Computed values

Al2 Cu1 I1 Se3 in Cm; v2-sregTM; electron effective mass m*: 0.20 m_0
B2 Ga2 In1 P5 in R3m; HSE06; formation energy: -0.1 eV per atom
cubic manganese hexafluorozirconate, +0.5% biaxial strain parallel to (001); HSE06; largest local magnetic moment (spin contribution): 4.485 Bohr magnetons; strain energy: 0.491 meV/atom; average of the two in-plane principal stresses (tension taken as positive): 0.880 GPa
MoSi2-type Ti2Zn in I4/mmm; HISS; calculated energy band gap: 0.0 eV
Cd2 Mg1 S3 in P-3m1, -1% biaxial strain parallel to (0001); PBEsol; lowest optical-branch frequency at the BZ center (negative for an imaginary mode): 79.75 cm⁻¹; average lattice thermal conductivity at room temperature: 2.429 W/(m·K); κph(300 K) perpendicular to the c axis: 2.507 W/(m·K); lattice thermal conductivity in the c direction at room temperature: 2.272 W/(m·K); mean κ_lat of the monoisotopic crystal at room temperature: 2.439 W/(m·K)
La1 Nb1 O6 Pb2 in I4/m, cell parameters taken from Ba2LaNbO6; TASK; calculated energy band gap: 2.9 eV
In2 N1 O1 Sc4 Zr2 in I4/mmm; HSE06; DOS near EF (about ±0.4 eV): 0.527 states/eV per atom; GH: 63.03 GPa; modulus of elasticity (Hill average): 160.9 GPa; max. Γ phonon freq. (computed cell): 522.5 cm⁻¹; mixing enthalpy with respect to P4/mmm Sc2ZrInO and P4/mmm Sc2ZrInN: -0.147 meV/atom; isotropic Poisson ratio (VRH): 0.277
Au4 Br1 Cl1 K4 Rb2 in I-4m2; HSE06; calculated energy band gap: 0.6 eV
Ba2GeO4 in I4/mmm, +2% uniaxial strain along [001], other dimensions held; rigid-ion Morse (force field); lowest optical-branch frequency at the BZ center (negative for an imaginary mode): 100.2 cm⁻¹
Cd3 Hg1 S1 Te3 in R3m; PBEsol+U; mean atomic volume: 32 Å^3/atom
As1 Ca2 Li1 Na1 P1 in Pm; HSE06; average distance from As to its 8 nearest neighbors: 2.920 Å
As1 La6 Sb2 Te3 in C2/m; LDA; mean atomic volume: 32 Å^3/atom
ZnCdAl2Ga2O8 in C2/m; HISS; calculated energy band gap: 4.8 eV
β-PbO2 in P42/mnm, -0.75% uniaxial strain along [100]; SOGGA; mean atomic volume: 14 Å^3/atom; vs lab value: unstrained PbO2 (P42/mnm): volume 13.87 Å³/atom (diffraction)
PbSn4O9 in C2; r2SCAN; electron effective mass m*: 1.41 m_0
Cu1 Li1 Sc2 Se4 in I-42m; sX-LDA; calculated energy band gap: 2.6 eV